Sc2AlGaSiO8 (space group Cm), +2% biaxial strain in the (010) plane; GGA-PBEsol; longest Sc bond length in the first coordination shell 2.077 Å; ε_zz (z normal to the (010) plane) -0.995 %
tetragonal InLiO2; HSE06@PBE; calculated band gap 3.32 eV; vs experiment: optical gap 4.0 eV (from a Tauc plot, at an unstated temperature, by diffuse reflectance, on a powder)
scandium gallium nitride (ScGaN2) (space group P4/mmm, No. 123), external pressure of 6 GPa; GGA-PBEsol; mean atomic volume 10.3 Å³/atom
barium titanium manganese oxide (Ba2TiMnO6) (space group P4/mmm, No. 123); SevenNet-l3i5 (machine-learned potential) (remark: not the ground state; without LO-TO splitting); maximum zone-center phonon frequency (no LO-TO splitting) 587 cm^-1
titanium aluminum phosphide (TiAlP2) (space group P-4m2, No. 115); TPSS (remark: doubtful: it includes the strain energy of another functional's geometry); heat of formation -0.45 eV/atom
ZnSiN2 (space group R3m, No. 160); GGA-PBEsol; lowest ω_opt(Γ) (< 0 if imaginary) 163.8 cm^-1
niobium oxide (NbO) (space group Pm-3m, No. 221); MACE-MPA-0 (machine-learned potential); longitudinal acoustic velocity (polycrystalline average) 7.276 km s⁻¹; S-wave velocity of the polycrystalline material 3.683 km s⁻¹; θ_D from the mean sound velocity 525.7 K; vs experiment: Debye temperature 657 K (ordered defect NaCl, calorimetric, extrapolated to 0 K)
B1 InN; rVV10 (remark: doubtful); DOS within ~0.2 eV of E_F 0.030 states/eV per atom